Computed values

With LDA+U, we obtain for MgV2P2O10 (C2/m) (+2% uniaxial strain along [010]) a magnetization M of 0.13 Bohr magnetons per atom.
With HSE06, we obtain for tetragonal CaLaMn$_4$Ge$_4$ (P4/mmm, #123) a magnetization M of 1.66 Bohr magnetons per atom.
With HSE06, we obtain for tetragonal GdCr$_2$Ge$_2$ (I4/mmm, #139) a magnetization M of 1.42 Bohr magnetons per atom.
Calculations on hexagonal FeCo$_4$Ni (P6/mmm, #191) with HSE06 yield a magnetization M of 1.91 Bohr magnetons per atom.
With HSE06, we obtain for monoclinic MnCoFe$_6$Pt$_2$Ni$_6$ (Cm, #8) a magnetization M of 1.89 Bohr magnetons per atom.
Measurements on Fe2O3 (maghemite (γ)) find a saturation moment per atom of 0.472 μB (0 K). Calculations on CaIrO3-type Fe$_2$O$_3$ with HSE06 yield a magnetization M of 2.00 Bohr magnetons per atom.
With PBEsol, we obtain for trigonal UCu$_2$P$_2$ (P$\bar{3}$m1, #164) (biaxially strained by +0.75% in the (10$\bar{1}$0) plane) (remark: doubtful) a magnetization M of 0.40 Bohr magnetons per atom.
When Mn2RuGa (C1b, F-43m) is measured, the saturation moment per atom is 0.1 μB (cubic film). With SCAN, we obtain for Mn2RuGa (P4/mmm) a magnetization M of 0.00 Bohr magnetons per atom.
With optB88-vdW+SOC, we obtain for monoclinic Co$_3$PdNi$_2$ (P2/m, #10) a magnetization M of 1.12 Bohr magnetons per atom.
With SCAN+rVV10, we obtain for monoclinic FeCo$_2$Ni (P2/m, #10) a magnetization M of 1.76 Bohr magnetons per atom.
Experiment gives unstrained Mn2CoGe (F-43m) a saturation moment per atom of 0.7475 μB (polycrystal, 5 K, SQUID). With HSE12, we obtain for tetragonal Mn$_2$CoGe (P4/mmm, #123) (under biaxial strain of +3% in the (001) plane, other dimensions fixed) (remark: doubtful: it relaxed to a cell whose proportions differ from the given one's by over 8%) a magnetization M of 2.64 Bohr magnetons per atom.
Calculations on Co3CuAl3 (R3m) (+1.5% uniaxial strain along [0001]) with r2SCAN yield a magnetization M of 0.62 Bohr magnetons per atom.